compound, symmetry, observed, theory, volume [Å³ per atom]
trirutile Fe₂TeO₆, -, volume = 10.69 Å³/atom (diffraction), PBEsol, 9.8
SnHfSe₂Te₂, Pm, -, r2SCAN+D3(BJ), 29.5
CdMg₅Te₅Se, P31m, -, PET-OMat-S (machine-learned potential), 33.5
rock-salt RbBr, Fm-3m, volume = 40.65 Å³/atom (diffraction), PBEsol, 40.1
Al₂InBP₄, P3m1, -, r²SCAN, 19.5
GaInSc₂Y₄N₈, Cm, -, PBEsol, 12.8
zeta-Fe2N-type W₂C, -, -, PBEsol, 12.3
TiSnSi2O8, P3m1, -, rigid-ion Morse (force field), 21.3
Ta8NbWC10, P2/m, -, PBEsol, 10.9
ZrTiS4, Cmmm, -, PBEsol, 20.8
Al₄Ga₃InP₆As₂, Pm, -, PET-OMat-S+D3(BJ) (machine-learned potential), 21.5
Sn₃SiGe₄, R3, -, SevenNet-0 (machine-learned potential), 25.5
Ag, Fm-3m, volume = 17.06 Å³/atom (diffraction), r²SCAN, 17.3
CsSrI2Cl, Pm, -, PET-OMat-S+D3(BJ) (machine-learned potential), 46.0
MoN, P6₃/mmc, MoN (P63mc): volume = 10.01 Å³/atom (diffraction), PBEsol, 9.8
HfSnSeS3, C2/m, -, r2SCAN+D3(BJ), 23.8